DFT results

Calculations on KCoF4 (Cmcm) with r2SCAN+U yield a calculated density of 2.86 g/cm³ and an energy relative to competing phases of 44 meV atom⁻¹.

Calculations on Rh₃Tl₂Pb (P6̄m2) with r2SCAN yield a calculated band gap of 0.0 eV.

Calculations on LuMoO₄(IO₃) (P1̄) with r2SCAN+D4 yield a cell volume per atom of 17 Å3/atom.

With r2SCAN+rVV10, we obtain for ordered Rb₀.₂K₀.₈Cl (Pmmn) a calculated density of 2.07 g/cm³ and a cohesive energy of the solid of 3.36 eV per atom.

Calculations on Bi₂CuBr₃ (C2/m) with vdW-DF-cx yield a calculated density of 6.58 g/cm³ and an energy relative to competing phases of 136 meV atom⁻¹.

Calculations on Ac₃BiSe₃ (C2) with r2SCAN+rVV10 yield a formation energy of -2.1 eV per atom.

Calculations on orthorhombic Mo₂NiB₂ with r2SCAN yield a cell volume per atom of 10 Å3/atom. Experimentally, Mo2NiB2 (Immm) has a volume of 10.23 Å³/atom (diffraction).

With r2SCAN, we obtain for MnCo2B3 (P212121) a calculated band gap of 0.0 eV.

Calculations on K₂CdNiF₆ (Fm3̄m) with r2SCAN yield a shear modulus of 31 GPa and an E of 82 GPa.

With r2SCAN, we obtain for Re₇Os₂B₃ (P6̄m2) a formation energy of -0.2 eV per atom.

With r2SCAN, we obtain for TiTaC₂ (P4/mmm) a calculated band gap of 0.0 eV.

Calculations on SiS₂ (P4₁2₁2) with HSE06+D3 yield a magnetic moment of 0.0 μ_B/atom.

With PBE, we obtain for LuPt₃B₂ (P6/mmm) a cell volume per atom of 14 Å3/atom.

Calculations on MgS2 (Pnnm) with r2SCAN yield a calculated density of 2.52 g/cm³, an energy relative to competing phases of 43 meV atom⁻¹ and a cohesive energy of the solid of 3.61 eV per atom.

With r2SCANh, we obtain for TlBi₂O₄Br (Amm2) a calculated minimum direct band gap of 2.47 eV, a calculated density of 8.59 g/cm³ and an energy relative to competing phases of 102 meV atom⁻¹.

Calculations on CeFeB2 (Pnma) with r2SCAN yield a calculated density of 7.79 g/cm³, an energy relative to competing phases of 61 meV atom⁻¹ and a cohesive energy of the solid of 5.61 eV per atom.